Compound & Symmetry & Method & Result & experiment \\
\hline
LiFeTe2 & I-42d & r2SCAN+rVV10 & maximum local moment m_max 3.45 μ_B; magnetization 0.00 T; energy advantage of parallel spin alignment over the best alternative arrangement -416 meV per magnetic atom & - \\
Bi2AlCrO6 & R3 & r2SCAN+U & maximum local moment m_max 2.41 μ_B; magnetization 0.00 T; energy advantage of parallel spin alignment over the best alternative arrangement -1 meV per magnetic atom & - \\
Ac4NiPdO8 & Cmmm & r2SCAN+U & maximum local moment m_max 1.60 μ_B; magnetization 0.00 T; energy advantage of parallel spin alignment over the best alternative arrangement -30 meV per magnetic atom & - \\
CsCuCoF6 & C2/c & r2SCAN+U & maximum local moment m_max 3.05 μ_B; magnetization 0.00 T; energy advantage of parallel spin alignment over the best alternative arrangement -33 meV per magnetic atom & - \\
TlPdSb2O8 & Immm & DFT (r2SCAN) & maximum local moment m_max 0.52 μ_B; magnetization 0.00 T; energy advantage of parallel spin alignment over the best alternative arrangement -77 meV per magnetic atom & - \\
MnCoRhSi & F-43m & DFT-PBE & maximum local moment m_max 3.27 μ_B; magnetization 1.18 T; modulus of the electron spin polarization P(E_F) 100 %; energy advantage of parallel spin alignment over the best alternative arrangement 100 meV per magnetic atom & - \\
Sr4Ni2V2O11 & R32 & DFT (r2SCAN) & maximum local moment m_max 1.50 μ_B; magnetization 0.00 T; energy advantage of parallel spin alignment over the best alternative arrangement -146.1 meV per magnetic atom & - \\
Sr2FeRhO6 & I4/mmm & DFT (r2SCAN) & maximum local moment m_max 3.38 μ_B; magnetization 0.59 T; modulus of the electron spin polarization P(E_F) 47 %; energy advantage of parallel spin alignment over the best alternative arrangement 20 meV per magnetic atom & - \\
LiOsMoO6 & R3 & DFT (r2SCAN) & maximum local moment m_max 0.89 μ_B; magnetization 0.00 T; modulus of the electron spin polarization P(E_F) 0.0 %; energy advantage of parallel spin alignment over the best alternative arrangement -140 meV per magnetic atom & - \\
V8O9 & P-1 & r2SCAN+U & maximum local moment m_max 2.07 μ_B; modulus of the electron spin polarization P(E_F) 0.0 %; energy advantage of parallel spin alignment over the best alternative arrangement -244 meV per magnetic atom & - \\
Mn3O4 & I41/a & r2SCAN+U & maximum local moment m_max 4.05 μ_B; magnetization 0.45 T; energy advantage of parallel spin alignment over the best alternative arrangement -13 meV per magnetic atom & Mn3O4 (I41/amd): ordered moment = 4.2 μB (give or take 0.1, for Mn²⁺ on the tetrahedral site, the largest, at 10 K, by neutron diffraction, on a powder of the natural mineral); Mn3O4 (body-centred tetragonal, I41/amd): saturation magnetisation = 0.274 T (0 K) \\
Cr2VO6 & P42/mnm & r2SCAN+U & maximum local moment m_max 2.09 μ_B; magnetization 0.67 T; modulus of the electron spin polarization P(E_F) 100 %; energy advantage of parallel spin alignment over the best alternative arrangement 40.7 meV per magnetic atom & - \\
Sc3V2F15 & Amm2 & r2SCAN+U & maximum local moment m_max 1.54 μ_B; magnetization 0.00 T; energy advantage of parallel spin alignment over the best alternative arrangement -8 meV per magnetic atom & - \\
Ca2MnAlAsO3 & P4/nmm & DFT (r2SCAN) & maximum local moment m_max 3.58 μ_B; magnetization 0.00 T; energy advantage of parallel spin alignment over the best alternative arrangement -527 meV per magnetic atom & - \\
CsHgFeF6 & F-43m & r2SCAN+U & maximum local moment m_max 4.08 μ_B; magnetization 0.00 T; energy advantage of parallel spin alignment over the best alternative arrangement -17.4 meV per magnetic atom & - \\
KBaFeO3 & Cmce & r2SCAN+U & maximum local moment m_max 3.65 μ_B; magnetization 0.00 T; energy advantage of parallel spin alignment over the best alternative arrangement -157 meV per magnetic atom & - \\